DFT results

Formula	Space group	Case	Theory	Remark	Result	measured
GeF(OEt)3, 200 °C	-	-	B3LYP-D3(BJ) saddle energies with OrbMol vibrations in transition-state theory and a hole-coating simulation	-	log10 of the exposure required for full coverage of the hole, in Pa·s 5.90; base-10 logarithm of the coverage fraction on the slower surface -0.85	-
monoclinic Ba₃Te₄I₂	C2/c, monoclinic	-	HSE06	-	theoretical E_gap 1.70 eV	-
tetragonal BaIr₂P₂	I4/mmm, tetragonal	-	PBE	-	net spin moment 0.00 Bohr magnetons per atom	-
monoclinic BaCe₄Rh₅	P2₁/m, monoclinic	no spin	PBE	-	formation energy -0.63 eV atom⁻¹	-
cubic YbPd(110)	Pm-3m, cubic	-	r²SCAN+rVV10	-	vacuum work function 3.24 eV	-
Pb3ZnSnGe4O14	C2	-	r2SCAN	-	formation energy -1.67 eV atom⁻¹	-
tetragonal Gd₃Co₂P₅	I4/mmm, tetragonal	-	r2SCAN	the magnetic order is undecided	max. atomic moment 7.00 μB; μ_0M_s 0.35 T; absolute DOS spin polarization at E_F 12 %; magnetic energy difference ΔE = E_other − E_FM (lowest-energy other order) -1 meV per magnetic atom	-
rhombohedral Ra₃Ac₄O₉	R3, rhombohedral	metal: Li	r2SCAN	-	lower limit of the electrochemical stability window vs. Li 0.45 V; specific capacity for the first step of reduction by lithium 31 mAh/g	-
monoclinic AcPt₂Si₂(001)	C2/m, monoclinic	-	r2SCAN	-	specific surface energy 1.13 J/m2	-
tetragonal GdNiBC(001)	P4/nmm, tetragonal	-	RPBE	-	ΔE_C (RPBE) 2.06 eV; ΔE_O (RPBE) -0.41 eV; difference in energy of adsorption (C minus O) at the GGA-RPBE level 2.47 eV	-
rhombohedral Li₂OsO₅(10-11)	R32, rhombohedral	-	HSE06, with the vacuum from r²SCAN+rVV10	-	ionization potential from the HSE06 hybrid functional 7.69 eV; hybrid-functional (HSE06) electron affinity at the most stable facet 4.45 eV	-
Na2PdCl4	P21/c	-	r²SCAN+rVV10	-	calculated density 3.11 g/cc; E_compound − E_competing phases 24 meV per atom; atomisation energy per atom 3.22 eV atom⁻¹	-
MoS2: monolayer MoS2 with 1 Ni and 3 O added, structure 4b802b	-	-	our DFT code (PBEsol)	-	net change in energy since the start -0.38 eV	-
triclinic sodium orthogermanate	P-1, triclinic	-	r2SCAN	-	theoretical E_gap 3.58 eV	-
cubic ThAuPb(111)	F-43m, cubic	-	r2SCAN	-	specific surface energy 0.91 J/m2	-
half-Heusler yttrium palladium bismuthide	-	-	HSE06	-	theoretical E_g^dir 0.42 eV	band gap 0.1 eV (4.6 K, scanning tunnelling spectroscopy)
cubic ZrIr(211)	Pm-3m, cubic	-	PBE	perhaps lowered by a distortion	specific surface energy 1.42 J/m2	-
trigonal Ni₂InGa₂	P-3m1, trigonal	-	r2SCAN	-	shear modulus of elasticity 66 GPa; Young's modulus 170 GPa	-
beryllium-doped GaAs containing 50 mol% GaSb, with a dopant concentration of 10^19.65 cm⁻³, grown at 700 °C and anion share 0.73	-	-	our DFT code (r²SCAN)	in holes, at the solubility limit	log₁₀(doping limit/cm⁻³) 20.50	-
Ga2Zr2TeSe	P4mm	(001) surface	r²SCAN+rVV10	-	specific surface energy 0.44 J/m2	-
tetragonal CuAlSiTe₄(001)	I-4, tetragonal	against: TiO2	r²SCAN+rVV10	-	ionisation potential from a semi-local functional 4.66 eV; E_vac − E_CBM (semilocal DFT) 3.97 eV	-
hexagonal Y₃PdAg₂In₃	P-6, hexagonal	-	r2SCAN	-	formation energy -0.66 eV atom⁻¹	-
cubic Cs₂NaTlF₆	Fm-3m, cubic	-	optB86b-vdW	-	calculated density 5.49 g/cc; E_compound − E_competing phases -41 meV per atom	-
orthorhombic lithium indium oxide	Pna2₁, orthorhombic	-	r²SCAN+rVV10	-	net spin moment 0.00 Bohr magnetons per atom	-
Th3P4-type Th₃As₄	-	-	r2SCAN	-	V/N 25.2 Å³ per atom	-
cubic nickel beryllide(210)	Pm-3m, cubic	no spin	PBE	-	vacuum work function 4.65 eV	-
orthorhombic potassium dihydrogen vanadate	Fdd2, orthorhombic	-	HSE06	-	V/N 13.9 Å³ per atom	-
tetragonal Ta₂Co	I4/mcm, tetragonal	-	r2SCAN	-	V/N 15.3 Å³ per atom	volume 15.49 Å³/atom (diffraction)
tetragonal TbIrSi₃(100)	I4mm, tetragonal	-	r2SCAN	-	vacuum work function 4.30 eV	-
trigonal Y₂GaH₂	P-3m1, trigonal	-	PET-OMat, on slabs that it relaxed and DFT didn't	-	average surface energy of the equilibrium crystal shape from slabs relaxed only with a machine-learning potential 0.80 J/m2; area fraction of the dominant facet family in the Wulff shape (slabs relaxed by MLIP only) 71 %; Wulff shape flatness (slabs relaxed with an MLIP only) 1; equilibrium morphology elongation from slabs optimized solely with a machine-learned force field 1.14; Wulff shape sphericity from slabs relaxed only with a machine-learned potential 0.88	-
antiperovskite lithium oxychloride	-	-	r²SCAN+rVV10	-	formation energy -2.03 eV atom⁻¹	-
HfO₂:Ti with a 3-fold V_O beside the dopant (Δμ(O) = −1.7 eV)	-	-	VASP (HSE06 single points, Freysoldt)	-	thermal depth of the first trapped electron 2.26 eV; effective Hubbard U of the defect 0.222 eV; E_b 0.456 eV	-